Simulation summary

Task: estimate the DFT-LDA result for Mg2CdHgSe4 (Pm).
Answer: atomic volume 27.1 A^3/atom

Task: estimate the GGA-PBEsol result for KCd4Sb3 (P4/mmm).
Answer: atomic volume 29.7 A^3/atom

Experiment gives unstrained BaAgP (P63/mmc) a volume of 25.76 Å³/atom (diffraction).
Q: What does HSE give for BaAgP (P-6m2) (-1.5% uniaxial strain parallel to [0001])?
A: The atomic volume is 25.9 A^3/atom.

Task: estimate the r²SCAN result for Al5P2As2Sb (Imm2).
Answer: atomic volume 23.1 A^3/atom